Calculated properties

* cubic TiLaO3 (space group No. 221), under biaxial strain of -1.2% in the (001) plane: GGA-PBEsol computed band gap 0.0 eV [experiment: unstrained TiLaO3 (Pnma): band gap = 0.1 eV (300 K, optical conductivity)]
* ScAlO3 (space group No. 12): RPBE energy of formation -3.1 eV per atom